Simulation summary

1. Zr6ZnBi2 (space group P-62m): DFT-r2SCAN intraband plasma energy at the r2SCAN level 2.57 eV, r2SCAN resistivity of a square wire of width 8 nm at 300 K 29.1 μΩ cm, ρph(77 K) from Ziman's formula with r2SCAN 7.31 μΩ cm, electron transport lifetime τtr at 300 K (Drude model, r2SCAN) 17.1 fs, phonon-limited (1/ρ)(dρ/dT) at T = 300 K 0.357 % per K, ratio of the largest to the smallest principal resistivity calculated with r2SCAN 4.31
2. SrWN3 (space group P1): DD-r2SCANH with spin-orbit coupling Eg^dir − Eg (DD-r2SCANH) 0.28 eV
3. ScPtSi (space group Pnma): DFT-r2SCAN ρ(300 K) 30.5 μΩ cm
4. InGeSe (space group R-3m): optB86b-vdW ΔEf -0.32 eV/atom
5. BaSm2CoO5 (space group Imm2): r2SCAN+U V/N 14.6 Å3/atom [experiment: BaSm2CoO5 (Immm): volume 14.54 Å³/atom (diffraction)]
6. ScInTe3 (space group C2/m): HSEsol calculated band gap 0.79 eV
7. Nb5GaB2 (space group I4/mcm), (112)-oriented surface: DFT-r2SCAN surface energy per unit area 2.83 J/m^2
8. Ca2PbSnTe4 (space group I-4m2): r2SCAN+rVV10 V/N 32.7 Å3/atom
9. Na2Ba3 (space group I4/mmm): r2SCAN+rVV10, from the Fermi surface directionally averaged Drude plasma energy 1.90 eV
10. Rb3Se5 (space group P1): G₀W₀@r2SCAN, before the exciton calculated G₀W₀ quasiparticle gap (excitonic effects neglected) 1.67 eV
11. ZnGa2GeN4 (space group Pmn21), bands: hse06, direction: fastest, kelvin: 300, field: 100, length: 50: ensemble Monte Carlo (on r2SCAN's valleys corrected by HSE06) average electron velocity over the first 50 nm at 100 kV/cm 2.25 10⁷ cm/s, Monte Carlo electron mobility along the field 1600 cm² V⁻¹ s⁻¹
12. Ba2LaRh (space group P4/nmm): Meep, on r2SCAN+rVV10 polarization extinction ratio (PER) of the wire grid at 248 nm 11.5 dB, transmission of the wire grid at 248 nm 36 %
13. Li2HgBi (space group I4/mmm): r2SCAN+rVV10 bulk modulus B0 38 GPa
14. Li3CuNb4O12 (space group P1): DFT-r2SCAN magnetic moment per atom 0.00 μ_B/atom
15. Sc4SiS2 (space group Cmc21): isotropic Eliashberg theory in r2SCAN superconducting critical temperature Tc (isotropic Migdal–Eliashberg, r2SCAN, with any spin–orbit coupling correction) 0.2 K
16. Sc2GeSe (space group I41/amd), temperature: 300: Boltzmann equation in r2SCAN+rVV10 (remark: without scattering by electrons; metallic, and in good metals electrons carry most of the heat; the lattice part leaves out scattering by electrons, so may be too high) average lattice thermal conductivity at 300 K (r2SCAN+rVV10) 27.41 W m-1 K-1, smallest principal value of the lattice thermal conductivity tensor at 300 K from the Boltzmann transport equation with r²SCAN 20.82 W m-1 K-1, anisotropy factor κ_lat(max)/κ_lat(min) at T = 300 K from the BTE with the r2SCAN meta-GGA 1.47
17. Ho3Cu2Ga4 (space group P3m1): DFT-r2SCAN r2SCAN resistivity of a square wire of width 8 nm at 300 K, including any spin-orbit correction 64.6 μΩ cm, electron momentum relaxation time at 300 K (Drude model) 14.7 fs, electrical resistivity due to phonon scattering at 77 K in the Ziman approximation, using r2SCAN with any correction for spin-orbit interaction 11.03 μΩ cm, intraband plasma energy at the r2SCAN level 2.43 eV, temperature coefficient of the phonon-limited resistivity at 300 K (r2SCAN, with any spin-orbit correction) 0.349 % per K, resistivity along the most resistive direction divided by that along the least resistive (r²SCAN, any spin-orbit correction included) 5.68
18. Hf5NbC6 (space group C2/m): DFT-r2SCAN ρ(300 K) 16.4 μΩ cm
19. SrMgCrF7 (space group P21/c), temperature: 300: Boltzmann equation in PET-OMat, on a structure that the potential relaxed and DFT didn't (remark: without scattering by spins) MLIP-BTE ⟨κ_lat⟩ at 300 K 0.98 W m-1 K-1, κph at 300 K along the most thermally conductive direction, from the BTE using a machine learning potential (MLP) 1.06 W m-1 K-1, lattice thermal conductivity along the least conductive direction at 300 K (BTE, machine-learned potential) 0.85 W m-1 K-1, ratio of largest to smallest principal lattice thermal conductivity at 300 K from the phonon Boltzmann equation with a machine-learnt potential 1.25, MLIP-BTE average κ_lat at 300 K with no isotope scattering 0.98 W m-1 K-1, a-axis lattice thermal conductivity at 300 K (BTE, machine-learned potential) 0.86 W m-1 K-1
20. Na2Ge(OH)6 (space group R-3): r2SCAN+rVV10 bulk modulus B0 40 GPa
21. SrCoF5 (space group P21/c): DFT-HSE06 calculated smallest direct gap 4.12 eV, calculated SOC-corrected band gap 4.11 eV
22. Tl2MnSnSe4 (space group I-42m): DFT-r2SCAN ΔEf -0.61 eV/atom
23. Ga2V3O8 (space group C2/c): DFT-HSE06 phonon MFP at 50% of cumulative κL at 300 K from the HSE06 Boltzmann transport equation 140.3 nm, fraction of the scattering of heat-carrying phonons arising from four-phonon (4ph) processes in an HSE06 Boltzmann transport calculation at 300 K 2.7 %
24. Sc4Mg3Cu (space group P4/mmm): vdW-DF-cx V/N 21.5 Å3/atom
25. Ca2Al4Si5O18 (space group Cccm): Boltzmann equation in r2SCAN off-diagonal share of the lattice thermal conductivity at 300 K from r2SCAN Boltzmann transport 11.88 %, average phonon linewidth-to-frequency ratio at 300 K from the Boltzmann transport equation with r2SCAN 1.27 %
26. Fe13Ge2 (space group P-1): DFT-r2SCAN bulk modulus B0 160 GPa
27. BiRuTe (space group P21/c): r2SCAN+rVV10 frequency of the lowest-lying optical mode 66 cm-1, ω_max(Γ) with LO–TO splitting 265 cm-1
28. Sc5Si4 (space group Cmce): DFT-r2SCAN shear modulus μ 33 GPa, Young modulus 89 GPa
29. Cu2SnTeSe2 (space group Cmc21): r2SCAN+rVV10 calculated band gap 0.00 eV
30. NaInS2 (space group R-3m): AMSET without the carriers' screening of phonons (r2SCAN's bands fitted to HSE06's, with spin-orbit coupling) μp at 600 K from AMSET 4 cm² V⁻¹ s⁻¹, (S²σ)_max for hole doping (AMSET, T = 600 K) 12.8 μW/(cm K²), S (AMSET, p = 10¹⁹ cm⁻³, T = 600 K) 552 μV/K, p-type zT_max at 600 K for an assumed κ_lat 0.57, μh (AMSET, 600 K, second-best axis) 5 cm² V⁻¹ s⁻¹, intrinsic hole–polar-phonon scattering rate at 600 K 418.5 per ps
31. Ga2GeTe (space group I-42d), gap: HSE06, wavelength: 589, thickness: 500: DFT-r2SCAN calculated Kane parameter Ep for the transition across the lowest direct bandgap 11.64 eV
32. Sc3AgS (space group Pnma): DFT-HSE06 (remark: without scattering by electrons; metallic, and in good metals electrons carry most of the heat; the lattice part leaves out scattering by electrons, so may be too high) charge-carrier thermal conductivity LσT at 300 K calculated with r²SCAN 7.60 W m-1 K-1, κ_lat (a axis, 300 K, HSE06 BTE) 2.79 W m-1 K-1, κph,b (300 K, HSE06 BTE) 4.21 W m-1 K-1, HSE06 lattice thermal conductivity κ_lat in the c direction at 300 K from the phonon Boltzmann equation 2.19 W m-1 K-1, Tr(κL)/3 of the isotope-pure crystal at 300 K from the phonon Boltzmann equation with HSE06 3.08 W m-1 K-1, BTE-calculated κ_latt in the direction of easiest heat flow at 300 K (DFT-HSE06) 4.21 W m-1 K-1